First-principles data

triclinic Mn₄Al₁₁, +2.4% (100) biaxial strain / DFT (PBE) / largest spin moment on one atom: 0.931 μB / energy relative to the unstrained cell: 12.83 meV/atom / mean in-plane stress, positive in tension: 5.846 GPa
KNiAsO₄ in R3̄ / PBE+U / largest spin moment on one atom: 1.790 μB [measured: ordered moment = 1.8 μB (for Ni, neutron powder diffraction)]
AgCrMn3O8 in C2/m / DFT (PBEsol) / largest spin moment on one atom: 2.711 μB
Ti₂NbVO₈ in Immm / SCAN / largest spin moment on one atom: 1.669 μB
CrFeO₃ in R32 / revPBE / largest spin moment on one atom: 3.757 μB
NaCoSi₂O₆ in C2/c / PBE+U / largest spin moment on one atom: 3.120 μB
K₂Ni₂Nb₄O₁₃ in C2/m / PBE+U / largest spin moment on one atom: 1.790 μB
Li₃LuV₄O₁₂ in P1 / DFT (r2SCAN) / largest spin moment on one atom: 0.930 μB
Ti₃VO₈ in Cmmm, -2.4% (100) biaxial strain / DFT (PBEsol) / largest spin moment on one atom: 0.794 μB / energy relative to the unstrained cell: 24.34 meV/atom / mean in-plane stress, positive in tension: -16.40 GPa
CoCr₂O₄ in F4̄3m, -1.5% (111) biaxial strain / DFT (r2SCAN) / largest spin moment on one atom: 2.891 μB / energy relative to the unstrained cell: 5.571 meV/atom / mean in-plane stress, positive in tension: -5.548 GPa
CrBr2 in C2/m / PBEsol0 (remark: not the ground state) / largest spin moment on one atom: 3.808 μB
Tl₂OsBr₆ in Fm3̄m / HSEsol / largest spin moment on one atom: 1.227 μB
cubic spinel CuCr₂O₄ / DFT-LDA / largest spin moment on one atom: 2.137 μB [measured: CuCr2O4 (Fddd): ordered moment = 2.61 μB (for Cr, 2 K, neutron powder diffraction)]
Bi₂FeAlO₆ in R3̄, +1% (0001) biaxial strain / DFT (PBE) / largest spin moment on one atom: 3.977 μB / energy relative to the unstrained cell: 2.100 meV/atom / mean in-plane stress, positive in tension: 3.111 GPa
thiospinel ZnCr₂S₄ / DFT (PBE) / largest spin moment on one atom: 2.722 μB
MgCoO2 in Pmn21, +2% biaxial strain in the (010) plane, other dimensions held / DFT (PBEsol) / largest spin moment on one atom: 2.365 μB / mean in-plane stress, positive in tension: 5.286 GPa